HSE06 hybrid DFT gives CdAgCsO$_{2}$ (space group C2/m) a computed band gap of 1.24 eV. optB88-vdW predicts that MgCaSe$_{2}$ (space group P4/mmm) (-0.5% biaxial strain in the (100) plane) has a computed band gap of 1.38 eV. HSE06 hybrid DFT gives RuB (space group P-6m2) (+3.6% biaxial strain in the (11-20) plane) a computed band gap of 0.00 eV. DFT (PBEsol) predicts that Sn$_{3}$HfS$_{6}$Se$_{2}$ (space group C2/m) has a computed band gap of 0.26 eV. HSE06 hybrid DFT predicts that Ti4IrZn3 (space group P4/mmm) has a computed band gap of 0.00 eV. WC predicts that TaNb3V4Al4 (space group Pmm2) has a computed band gap of 0.00 eV. r2SCAN meta-GGA gives PbZn$_{2}$AuCa (space group I4mm) a computed band gap of 0.00 eV. r2SCAN meta-GGA predicts that ZrPd2Sn (space group P63/mmc) has a computed band gap of 0.00 eV. Experiment gives unstrained AuAg3Se2 (I4132) a band gap of 0.9 eV (powder, diffuse reflectance). DFT (PBEsol) gives AuAg$_{3}$Se$_{2}$ (space group R32) (-1% uniaxial strain along [11-20]) a computed band gap of 0.00 eV. HSE06 hybrid DFT predicts that Cd3STeSe (space group Cm) has a computed band gap of 1.27 eV. HSE06 hybrid DFT gives Al$_{6}$TaW (space group C2/m) a computed band gap of 0.00 eV. Experimentally, unstrained AgEuSeF (P4/nmm) has a band gap of 2.11 eV (powder, diffuse reflectance spectroscopy). r²SCAN+SOC predicts that AgEuSeF (space group P4/nmm) (+1% uniaxial strain along [110]) has a computed band gap of 0.00 eV. DFT-LDA predicts that MgPb2ZnTe4 (space group R3m) (on the lattice of MgHg2ZnTe4) has a computed band gap of 0.25 eV. r²SCAN+SOC predicts that PbSnSr$_{2}$Si (space group Pm) (+2.4% biaxial strain in the (010) plane) has a computed band gap of 0.00 eV. In the lab, GaCd2AgSe4 (phase not stated) shows a band gap of 1.74 eV (77 K, approximate value). HSE06 hybrid DFT gives GaCd$_{2}$AgSe$_{4}$ (space group I-42m) a computed band gap of 1.43 eV. HSE12 gives In$_{2}$AlLaO$_{6}$ (space group R-3) a computed band gap of 4.57 eV. HSE06 hybrid DFT gives HgCu$_{2}$GeS$_{2}$Te$_{2}$ (space group C2) a computed band gap of 0.75 eV. HSE12 predicts that Mg$_{2}$STe (space group R3m) (+4.5% biaxial strain in the (0001) plane, other dimensions held) has a computed band gap of 2.57 eV. WC predicts that Al$_{2}$BP$_{3}$ (space group P3m1) has a computed band gap of 0.87 eV. DD-RSH-CAM gives Ga$_{3}$AlP$_{2}$Sb$_{2}$ (space group Pm) a computed band gap of 0.88 eV. HISS predicts that NbMo2C2 (space group R-3m) has a computed band gap of 0.00 eV. optB88-vdW predicts that MoRe$_{2}$Ti (space group Fm-3m) has a computed band gap of 0.00 eV. r²SCAN+SOC predicts that Ti$_{2}$N (space group R-3m) (at 8 GPa) has a computed band gap of 0.00 eV. HSE06 hybrid DFT gives Sr$_{2}$SiF$_{8}$ (space group C2/m) a computed band gap of 8.90 eV. HISS gives NbBaSbO$_{6}$ (space group Cm) a computed band gap of 5.59 eV. DD-r²SCANH gives Sn$_{2}$BeMgP$_{2}$As$_{2}$ (space group P1) (+3% biaxial strain in the (001) plane, other dimensions held) a computed band gap of 1.41 eV. AM05+SOC gives AlGa$_{3}$N$_{3}$P (space group P3m1) a computed band gap of 0.00 eV. HSE06 hybrid DFT gives AlCuCo$_{2}$ (space group Fm-3m) (on the lattice of Rh2CuAl) a computed band gap of 0.00 eV. r²SCAN0 gives BiAsO$_{4}$ (space group I4$_{1}$/a) (-1% biaxial strain in the (110) plane) a computed band gap of 5.40 eV. Experiment gives unstrained HfO2 (monoclinic, P21/c) a band gap of 5.7 eV. HSE12 gives baddeleyite-type HfO$_{2}$ (+3% uniaxial strain along [001], other dimensions held) a computed band gap of 6.21 eV. In experiments on SrTe (Fm-3m) at ambient pressure, the smallest direct gap is 3.6 eV (optical spectroscopy). DD-r²SCANH gives SrTe (space group P6$_{3}$/mmc) (at 3 GPa) a computed band gap of 3.01 eV. HSE06+D3(BJ) predicts that Si$_{2}$Sb$_{2}$TeSe$_{5}$ (space group P1) has a computed band gap of 0.87 eV.